First-principles data

rhombohedral EuOF by the Hubbard-I limit (on PBEsol, with multiplets scaled to measurement) → valence-band-to-4f charge-transfer energy 3.8 eV, Ln valence from DFT+Hubbard-I 3
YbOCl [R-3m] by the Hubbard-I limit (on PBEsol, with multiplets scaled to measurement) → valence-band-to-4f charge-transfer energy 3.9 eV, Ln valence from DFT+Hubbard-I 3